Y2Te4O11 in C2/c, start: r²SCAN by GW (G0W0 from r2SCAN) -> computed band gap E_g 5.39 eV
monoclinic F8RaY2 in C2/m by r²SCAN -> computed band gap E_g 7.90 eV
monoclinic Ba2Cl2HgO2 in C2/m by HSEsol -> computed band gap E_g 5.17 eV
monoclinic LiMgO6TeY in P2_1, NM calculation by r²SCAN -> computed band gap E_g 4.08 eV
BaSrLuBiO6 in F-43m by HSE06 -> computed band gap E_g 3.57 eV
monoclinic Bi2O10Se3 in C2/c by HSE06 -> computed band gap E_g 4.98 eV
spinel O4Rh2Zn by r²SCAN -> computed band gap E_g 1.38 eV; vs expt.: band gap 2.1 eV (normal spinel, approximate value, ligand-field gap)
DyZr3Ir2 in Fd-3m by r²SCAN (remark: 4f levels left out) -> computed band gap E_g 0.00 eV
orthorhombic CdHgSeTe in I2_12_12_1 by evGW0 -> computed band gap E_g 0.61 eV
tetragonal H2Li3Pd in P4/mmm by r²SCAN -> computed band gap E_g 0.00 eV
Ruddlesden-Popper Ba2O4Ru by vdW-DF-cx -> computed band gap E_g 0.00 eV
trigonal In2N2Ti3Zr in P3m1 by HSE06 -> computed band gap E_g 0.00 eV
t-LaO4V by HSE06 -> computed band gap E_g 4.58 eV; vs expt.: LaO4V (monoclinic monazite, P21/c): band gap 3.5 eV (powder)
tetragonal SeTl in I4/mcm by HSE06 -> computed band gap E_g 0.48 eV; vs expt.: band gap 0.74 eV (298 K)
cubic STe3Zn4 in P-43m by HSE06 -> computed band gap E_g 2.02 eV
Hf2ZrN4 in Pnma by r²SCAN -> computed band gap E_g 1.44 eV